First-principles data

Sm2O3 in C2/m; B3LYP (remark: 4f levels left out); calculated bandgap: 5.58 eV [experiment: Sm2O3 (B-form, C2/m): optical gap = 5.04 eV (film, 298 K, UV absorption edge)]
half-Heusler TiCoSb in F-43m; OFR2; calculated bandgap: 1.15 eV
chalcopyrite CdGeAs2 in I-42d; MS2; calculated bandgap: 0.20 eV [experiment: band gap = 0.57 eV]
Ta2K3AsSe11 in Cc, using the r2SCAN-rVV10 relaxed structure; PBEsol with its own U and V; calculated bandgap: 1.24 eV
InNaO2 in R-3m; vdW-DF3-opt2; calculated bandgap: 2.00 eV [experiment: band gap = 3.85 eV (powder, diffuse reflectance)]
gamma-WBi2O6, with r2SCAN cell and atomic positions; mBJ; calculated bandgap: 2.99 eV
ferroelectric TaLiO3 in R3c, with r2SCAN cell and atomic positions; G0W0@r2SCAN; calculated bandgap: 5.89 eV [experiment: band gap = 4.8 eV (powder, UV-vis diffuse reflectance)]
TeI4 in I41/amd, on the r2SCAN+rVV10 structure; G0W0@r2SCAN; calculated bandgap: 2.63 eV
AgTlSe2 in P-31m; optB86b-vdW; calculated bandgap: 0.00 eV [experiment: AgTlSe2 (phase not stated): band gap = 0.72 eV]
ZrW2O8 in P213, on the r2SCAN structure; G0W0@r2SCAN; calculated bandgap: 5.99 eV [experiment: band gap = 4.0 eV (powder)]
SnGa4Ba4Se12 in P-421c, using the r2SCAN-rVV10 relaxed structure; CAM-B3LYP; calculated bandgap: 5.00 eV [experiment: band gap = 2.16 eV (tetragonal)]
BaSnS2 in P21/c, on the r2SCAN+rVV10 structure; QSGW with the vertex; calculated bandgap: 2.91 eV [experiment: band gap = 2.4 eV (monoclinic)]
AgBiP2S6 in P-1; HSE (remark: it relaxed far from the starting structure); calculated bandgap: 2.13 eV [experiment: band gap = 1.7 eV (powder, 295 K, diffuse reflectance)]
Cs5P5Se12 in P-4, using the r2SCAN-rVV10 relaxed structure; DD-RSH-CAM with r2SCAN's spin-orbit coupling; calculated bandgap: 2.90 eV [experiment: optical gap = 2.17 eV (approximate, absorption edge)]
t-Se; HSE06+D3; calculated bandgap: 1.54 eV [experiment: band gap = 1.8 eV (298 K)]
jeppeite (Ti6K2O13), with r2SCAN cell and atomic positions; CAM-B3LYP; calculated bandgap: 7.62 eV [experiment: band gap = 3.5 eV (powder)]
SrHI3O9 in P21/c; vdW-DF2; calculated bandgap: 2.99 eV
perovskite RhLaO3, with r2SCAN cell and atomic positions; r2SCAN0; calculated bandgap: 3.20 eV [experiment: band gap = 1.35 eV]
β-Ga2O3 in C2/m; PBE0; calculated bandgap: 4.90 eV [experiment: band gap = 4.9 eV (direct)]
KSb5S8 in Pc; r2SCANh; calculated bandgap: 2.39 eV [experiment: optical gap = 1.82 eV (crystalline)]
NaSb in P21/c, using the r2SCAN-rVV10 relaxed structure; GLLB-SC; calculated bandgap: 1.11 eV [experiment: band gap = 0.8 eV (monoclinic, approximate)]
LiMnPO4 in Pnma; HSE06+D3 (remark: D3 may have made this false); calculated bandgap: 5.41 eV
ZnCs2Ge3S8 in P21/c; r2SCAN0 (remark: it relaxed far from the starting structure); calculated bandgap: 4.34 eV [experiment: ZnCs2Ge3S8 (phase not stated): band gap = 3.32 eV]
BiCsGeS4 in P21/c; HSE06+D3; calculated bandgap: 2.54 eV [experiment: BiCsGeS4 (monoclinic): band gap = 2.28 eV]
Hg3Tl2S4 in C2/c; GGA-PBEsol; calculated bandgap: 1.40 eV [experiment: optical gap = 2.05 eV (at an unstated temperature)]
Sn2RbBr5 in I4/mcm; AM05; calculated bandgap: 2.33 eV [experiment: optical gap = 3.2 eV (powder, optical spectroscopy)]
Cd2EuP2 in P-3m1, with r2SCAN cell and atomic positions; HISS; calculated bandgap: 1.36 eV [experiment: band gap = 1.23 eV (4 K, infrared transmission edge)]
RDP (RbH2PO4) in I-42d; LDA; calculated bandgap: 5.64 eV
CrSc3O6 in R-3; HSE06+D3; calculated bandgap: 5.01 eV
Pb4V2O4(Se2O5)(SeO3)4 in Fdd2, on the HSE06 structure; an optimally tuned hybrid with spin-orbit coupling; calculated bandgap: 4.54 eV
fergusonite LaNbO4 in C2/c; B3LYP; calculated bandgap: 6.11 eV [experiment: band gap = 4.35 eV (monoclinic fergusonite, powder, UV-vis diffuse reflectance)]
ZnSc2S4 in Fd-3m, on the r2SCAN structure; r2SCAN0; calculated bandgap: 2.51 eV [experiment: optical gap = 2.1 eV (spinel, optical absorption)]